CdCoO2 in P-4m2; PBE; maximum site-projected spin moment 2.219 Bohr magnetons
PtSSe in No. 8; rev-vdW-DF2; cell volume per atom 20.1 Å3/atom
Mn-Pt-Pd-Ni compound MnPtPdNi₅ in No. 47; LDA; DOS within ~0.2 eV of EF 1.585 states/eV per atom; spin polarisation in the vicinity of the Fermi level -33.28 %; maximum site-projected spin moment 3.108 Bohr magnetons
Sr-Sn-Bi compound SrSnBi₂ in No. 139, uniaxial strain ε = -0.8% along [110]; PBEsol; cell volume per atom 30.1 Å3/atom
rocksalt lanthanum monosulphide; MACE-MPA-0 (machine-learned potential); cell volume per atom 25.4 Å3/atom [expt.: volume 24.24 Å³/atom (diffraction)]
hafnium aluminum carbide Hf₄AlC₃ in No. 194; PBE; DOS within ~0.4 eV of EF 0.226 states/eV per atom
MgMn in Pm-3m; PBEsol (remark: not the ground state); calculated E_gap 0.00 eV
rock-salt PbTe in Fm-3m; LDA; bulk elastic modulus 49 GPa [expt.: bulk modulus 39.8 GPa]